DFT results

PBE gives NaLiNb2O6 in R3 (under +1.5% shear between [0001] and [11-20]) a calculated band-gap energy of 4.01 eV.

optB88-vdW predicts that Y6ScInN8 in P2/m (-0.5% (001) biaxial strain) has a calculated band-gap energy of 0.54 eV.

PBEsol gives AuCdSn2 in P-3m1 (-3% (10-10) biaxial strain) a DOS near E_F (about ±0.2 eV) of 0.348 states/eV per atom, a strain-induced change in total energy of 10.36 meV/atom and a mean in-plane stress σ_∥ (positive = tensile) of -2.324 GPa.

LDA predicts that Ca3AsSb in Pmm2 (+2% (001) biaxial strain) (remark: doubtful) has a directional harmonic mean hole mass ⟨1/m_h*⟩⁻¹ of 0.693 m_e.

r2SCAN predicts that BaAgBi in P6_3/mmc (at 0.5 gigapascals) has a volume change of -1.341 %.

PW91 gives InGaAl2Se6 in Pm a calculated band-gap energy of 0.86 eV.

WC predicts that Sn3SSe5 in R3 has a directional harmonic mean hole mass ⟨1/m_h*⟩⁻¹ of 0.580 m_e.

When TiFeO3 (R-3) is measured, the ordered moment is 4 μB (for Fe, approximate, neutron diffraction). PBEsol predicts that TiFeO3 in Cmcm has a DOS near E_F (about ±0.2 eV) of 0.415 states/eV per atom, a spin polarization P close to the Fermi level of -99.32 %, a maximum atom-resolved spin moment of 3.445 μ_B and a ΔE (vs. R-3 phase) of 131.9 meV/atom.

PBEsol predicts that GeSb2Se2Te2 in Imm2 has a ΔE_f of -0.08 eV per atom.

PBEsol+U predicts that rhodochrosite (MnCO3) in R-3c (ferromagnetic configuration) has a calculated band-gap energy of 3.33 eV.

WC predicts that HfSn2SiO8 in Cmm2 has a calculated band-gap energy of 1.97 eV.

HSE06 predicts that a freestanding sheet of Sc2As2SeS3Te2 (cell parameters taken from Sc2Sb2SeS3Te2) has a calculated band-gap energy of 1.72 eV.

PET-OMAD-S (machine-learned potential) gives TaWMo2N4 in Pmm2 a ΔE_f of -0.70 eV per atom.

PBEsol gives ZrHf3O8 in Cm (on the lattice of ZrTi3O8) a calculated direct gap E_g,dir of 4.756 eV.

PBE predicts that Na4MgTe2Cl2 in I4/mmm (under uniaxial strain of -2.25% in the [110] direction, other dimensions fixed) (remark: without LO-TO splitting) has a highest-frequency Γ mode without LO–TO splitting of 287 cm⁻¹.

MACE-MPA-0 (machine-learned potential) predicts that Cu2CdSnO4 in P-3m1 (under +2.4% shear between [1-100] and [11-20]) has a strain-induced change in total energy of 0.964 meV/atom and a τ_shear of 0.859 GPa.

PBE predicts that HfVGe2 in R-3m (cell parameters taken from HfTiGe2) has a net magnetic moment μ of 0.22 μB/atom.

CHGNet 0.3.0 (machine-learned potential) predicts that MnCoB4 in Pmm2 (+2.4% biaxial strain in the (001) plane) has a strain-induced change in total energy of 9.967 meV/atom and a mean in-plane stress σ_∥ (positive = tensile) of 8.435 GPa.

In experiments on Bi2Pd (I4/mmm), a = 3.362, c = 12.983 Å (body-centred tetragonal beta phase) and the density is 11.87 g/cm³ (β, X-ray density). PBE+D3(BJ) gives tetragonal Bi2Pd a cell parameter a of 3.374 angstrom, a c of 12.68 angstrom, a theoretical density of 12.07 g/cm³ and a mean NN distance of 2.967 angstrom.

PBE gives GeHfO4 in P-6m2 (remark: doubtful) a directional harmonic mean hole mass ⟨1/m_h*⟩⁻¹ of 2.826 m_e.

As measured, unstrained CrO2 (P42/mnm) has a saturation moment per atom of 0.677 μB (0 K). PBEsol gives rutile CrO2 in P4_2/mnm ((110) plane strained biaxially by -2.4%, remaining dimensions unchanged) a net magnetic moment μ of 0.67 μB/atom.

AM05 gives GePbCSn in P3m1 a ΔE_f of 0.76 eV per atom.

r2SCAN gives TiTa in Cmmm (+0.5% (010) biaxial strain) a mean atomic volume of 17.6 Å3/atom.

PBEsol gives ordered W0.5Mo0.5Si2 in C2/m a calculated band-gap energy of 0.00 eV.